| Formula | Space group | Case | Functional | Remark | Result | experiment |
|---|---|---|---|---|---|---|
| spinel MgV₂O₄ | Fd3̄m | - | r²SCAN | not the ground state | N(E) within ~0.4 eV of E_F 0.513 states/eV per atom; electron spin polarization in an energy window around E_F 99.54 %; max. atomic spin moment m_s 1.647 Bohr magnetons | ordered moment 0.47 μB (for V, the component along c, at a low temperature, by neutron diffraction, on a single crystal) |
| orthogersdorffite (NiAsS) | - | (010) surface plane, 16.8 Å thick layer | LDA | doubtful: it includes the strain energy of another functional's geometry | specific surface energy 1.0 J/m² | - |
| Pt2In3 | P-3m1 | Pb substituting for In (6-fold site), 1 in 18 | BLYP | - | N(E) within ~0.4 eV of E_F 0.288 states/eV per atom | - |
| orthorhombic In₃Al₂P₃Sb₂ | Imm2 | - | PBEsol | - | orientationally averaged effective hole mass (harmonic average) 0.143 mₑ | - |
| Ta2AlC MAX phase | P63/mmc | Zr substituting for Ta, 25% Zr | WC | - | N(E) within ~0.4 eV of E_F 0.335 states/eV per atom | - |
| tetragonal Fe₅GaAl₂ intermetallic | I4/mmm | - | PBEsol | - | lattice parameter a 5.638 Å; unit cell dimension c 5.641 Å | - |
| stannite Cu₂ZnGeS₄ | I4̄2m | Ni on the Zn site (Ni_Zn), on 1 of 4 sublattice sites | HSE06 | - | calculated widest gap in the density of states around E_F 1.080 eV; calculated energy of the lowest unoccupied state relative to the highest occupied state 0.000 eV; max. atomic spin moment m_s 1.223 Bohr magnetons | undoped Cu2ZnGeS4 (stannite, I-42m): band gap 2.25 eV (300 K, direct) |
| orthorhombic FeRu₃Zn₁₂ intermetallic | Amm2 | - | PBEsol | - | calculated E_gap 0.0 eV | - |
| K3Au3As2 | R-3m | neutral K vacancy (14-fold site), 32-atom cell | r²SCAN | - | avg. 1NN radial relaxation around the defect (+ outward, − inward) -0.094 Å; max. displacement of host atoms 0.553 Å | - |
| orthorhombic WPt₅ intermetallic | Cmmm | (100) surface plane, 3.9 Å thick layer | r2SCAN+SOC | doubtful: it includes the strain energy of another functional's geometry | specific surface energy 2.2 J/m² | - |
| Pt₂AgZn₂ intermetallic | - | (100)-oriented slab, ~7 Å thick, indexed on the ordered crystal's axes, outermost Pt replaced by Rh | MVS | - | N(E) within ~0.2 eV of E_F 0.695 states/eV per atom | - |
| orthorhombic zirconium niobium antimonide (ZrNbSb) | Pnma | (100) surface plane, 14.7 Å thick layer | r2SCAN+SOC | doubtful: it includes the strain energy of another functional's geometry | specific surface energy 2.2 J/m² | - |
| L12 TaCo₃ | Pm3̄m | Si on the Co site (Si_Co), on 1 of 24 sublattice sites | BEEF-vdW | - | N(E) within ~0.4 eV of E_F 0.963 states/eV per atom | - |
| HfGe4SiN8 | R3m | neutral Ge vacancy (4-fold site), 28-atom cell | HSE06 | - | calculated energy of the lowest unoccupied state relative to the highest occupied state 0.000 eV | - |
| tetragonal Ta₄NbW₅ intermetallic | P4/mmm | - | r2SCAN+SOC | - | N(E) within ~0.2 eV of E_F 0.698 states/eV per atom | - |
| cubic Mg₃Ga intermetallic | Pm3̄m | (311) surface plane, 11.7 Å thick layer | optB86b-vdW | doubtful: it includes the strain energy of another functional's geometry | specific surface energy 0.8 J/m² | - |
| triclinic yttrium cobalt bromide (Y₆CoBr₁₀) | P1̄ | (001) surface plane, 8.4 Å thick layer | HISS | doubtful: it includes the strain energy of another functional's geometry | specific surface energy 0.1 J/m² | - |
| monoclinic Ag₂CuAl intermetallic | P2/m | - | LDA | - | N(E) within ~0.4 eV of E_F 0.289 states/eV per atom | - |
| Zr3Fe2Ir | P4/mmm | (110) surface, 9.0 Å film | HSE06 | doubtful | work function φ 4.0 eV | - |
| tetragonal hafnium telluride (HfTe₄) | P4/mcc | - | PBEsol | - | heat of formation -0.5 eV/atom | - |
| tetragonal ZrPd₉Au₂ intermetallic | P4/mmm | - | TASK | - | N(E) within ~0.4 eV of E_F 0.769 states/eV per atom | - |
| Sr3CaSe4 | Pm-3m | - | r²SCAN | - | orientationally averaged effective hole mass (harmonic average) 0.455 mₑ; maximum zone-centre phonon frequency ω_max of the modelled cell 160.3 cm⁻¹; SrSe–CaSe mixing energy (Fm3̄m endmembers as reference) 18.62 meV atom⁻¹ | - |
| tetragonal tantalum silicide (Ta₂Si) | I4/mcm | Cd on the Si site (Cd_Si), on 1 of 8 sublattice sites | BLYP | doubtful: it includes the strain energy of another functional's geometry | ΔE_sub 3.2 eV | - |
| triclinic La₃Ga₃Al intermetallic | P1̄ | neutral La vacancy (V_La) (next to 2 Al, 6 Ga and 4 La), simulation box of 28 atoms | HSE06 | - | N(E) within ~0.4 eV of E_F 0.486 states/eV per atom | - |